At the HSE06 level, In2Cu2BiSb (P-4m2) (remark: doubtful: the k-mesh, or the interpolation on it, may be too coarse) shows a density of electronic states g(E) within roughly 0.2 eV on either side of the Fermi level of 0.381 states/eV per atom.
According to WC, Ba6CaAu (I4/mmm) has a density of electronic states g(E) within roughly 0.2 eV on either side of the Fermi level of 1.251 states/eV per atom.
According to GGA-PBEsol, Co1 Ge1 Rh2 (I4/mmm, No. 139) has a density of electronic states g(E) within roughly 0.2 eV on either side of the Fermi level of 1.002 states/eV per atom, a mean Fermi speed of 2.671 10⁵ m/s, an electron spin polarization in an energy window around E_F of -41.25 %, a shear modulus (VRH average) of 87.00 GPa, a Young's modulus E in the Hill approximation of 232.4 GPa and an elastic stiffness constant C11 of 311.5 GPa.
According to HSEsol+SOC, Al3 Cu1 Ni1 Pd1 Zr3 (P-6, No. 174) ((11-20) plane strained biaxially by +1.5%) has a density of electronic states g(E) within roughly 0.2 eV on either side of the Fermi level of 0.426 states/eV per atom.
According to optB86b-vdW, Ir1 Ni1 Sr2 (R3m, No. 160) has a density of electronic states g(E) within roughly 0.2 eV on either side of the Fermi level of 1.339 states/eV per atom and a mean Fermi speed of 2.112 10⁵ m/s.
According to GGA-PBEsol, Ni1 Pd5 (C2/m, No. 12) has a density of electronic states g(E) within roughly 0.2 eV on either side of the Fermi level of 1.669 states/eV per atom, an electron spin polarization in an energy window around E_F of -53.80 % and a highest spin moment of any atom of 0.981 Bohr magnetons.
According to HSE06, Ga4 Rh2 Zr3 (P-6, No. 174) (16 GPa) has a density of electronic states g(E) within roughly 0.2 eV on either side of the Fermi level of 0.178 states/eV per atom.
At the r²SCAN level, Ir1 Ni4 W1 (F-43m, No. 216) ((001) plane strained biaxially by -0.5%) shows a density of electronic states g(E) within roughly 0.2 eV on either side of the Fermi level of 1.020 states/eV per atom, an E_strain of 0.997 meV/atom and a mean in-plane stress (negative in compression) of -2.570 GPa.
According to GGA-PBEsol, Al2 Cu3 Sn1 (Amm2, No. 38) (fixed Cu3In2Sn cell) has a density of electronic states g(E) within roughly 0.2 eV on either side of the Fermi level of 0.375 states/eV per atom.
According to r²SCAN, Al4 Cu5 Ta1 (P4/mmm, No. 123) (fixed TaCo5Al4 cell) has a density of electronic states g(E) within roughly 0.2 eV on either side of the Fermi level of 0.228 states/eV per atom.
At the TPSS level, Ba2CuCl6 (I4/mmm) shows a density of electronic states g(E) within roughly 0.2 eV on either side of the Fermi level of 0.338 states/eV per atom.
According to GGA-PBEsol, Pb6Si3C (R3m) has a density of electronic states g(E) within roughly 0.2 eV on either side of the Fermi level of 0.259 states/eV per atom.
According to LDA, Mg1 Se2 Te2 Zn3 (Cmmm, No. 65) has a density of electronic states g(E) within roughly 0.2 eV on either side of the Fermi level of 0.344 states/eV per atom.
According to HSE06, La2Pt3ZnSb4 (P-4m2) has a density of electronic states g(E) within roughly 0.2 eV on either side of the Fermi level of 0.167 states/eV per atom.
According to r²SCAN, Pd3 Pt2 Ru1 Si3 (Amm2, No. 38) has a density of electronic states g(E) within roughly 0.2 eV on either side of the Fermi level of 0.479 states/eV per atom, a shear modulus (VRH average) of 51.36 GPa, a Young's modulus E in the Hill approximation of 141.9 GPa, a Poisson's ratio (Voigt–Reuss–Hill average) of 0.382, a polycrystalline P-wave velocity of 4.831 km s⁻¹ and a v_t (polycrystal) of 2.111 km s⁻¹.
At the GGA-PBEsol level, RuRh8 (I4/mmm) (+2% biaxial strain in the (001) plane) shows a density of electronic states g(E) within roughly 0.2 eV on either side of the Fermi level of 1.143 states/eV per atom, an E_strain of 15.85 meV/atom and a mean in-plane stress (negative in compression) of 9.237 GPa.
At the HSE06 level, Hf2 Ir4 Mg1 Zn1 (I4/mmm, No. 139) shows a density of electronic states g(E) within roughly 0.2 eV on either side of the Fermi level of 0.097 states/eV per atom.
At the N12 level, S2 Se4 V2 W1 (P3m1, No. 156) (sheared by +3% between the [11-20] and [1-100] axes) shows a density of electronic states g(E) within roughly 0.2 eV on either side of the Fermi level of 0.514 states/eV per atom, an electron spin polarization in an energy window around E_F of -3.67 % and a highest spin moment of any atom of 0.576 Bohr magnetons.
According to r²SCAN+rVV10, Sb3 Se1 Y4 (Pmm2, No. 25) has a density of electronic states g(E) within roughly 0.2 eV on either side of the Fermi level of 0.337 states/eV per atom.
According to HSE06, Rh1 Sn1 U1 (P-62m, No. 189) has a density of electronic states g(E) within roughly 0.2 eV on either side of the Fermi level of 0.248 states/eV per atom, an electron spin polarization in an energy window around E_F of 37.02 % and a highest spin moment of any atom of 1.985 Bohr magnetons. Measurements on it find an ordered moment of 2.1 μB (for U, by neutron scattering).
According to rev-vdW-DF2, Al1 Au1 La1 (P-6m2, No. 187) has a density of electronic states g(E) within roughly 0.2 eV on either side of the Fermi level of 0.943 states/eV per atom and a mean Fermi speed of 3.317 10⁵ m/s.
According to LDA, B2 Mg1 Mn2 (I4/mmm, No. 139) has a density of electronic states g(E) within roughly 0.2 eV on either side of the Fermi level of 0.683 states/eV per atom, an electron spin polarization in an energy window around E_F of 40.12 % and a highest spin moment of any atom of 0.405 Bohr magnetons.
According to HSE06, Mg3La4Ge (P4/mmm) has a density of electronic states g(E) within roughly 0.2 eV on either side of the Fermi level of 0.650 states/eV per atom.
According to GGA-PBEsol, HgPbSe (P3m1) (on the lattice of HgSnSe) has a density of electronic states g(E) within roughly 0.2 eV on either side of the Fermi level of 0.200 states/eV per atom, a mean Fermi speed of 7.382 10⁵ m/s, a shear modulus (VRH average) of 15.95 GPa, a Young's modulus E in the Hill approximation of 42.56 GPa, an elastic stiffness constant C11 of 66.17 GPa and an elastic stiffness constant C12 of 18.81 GPa.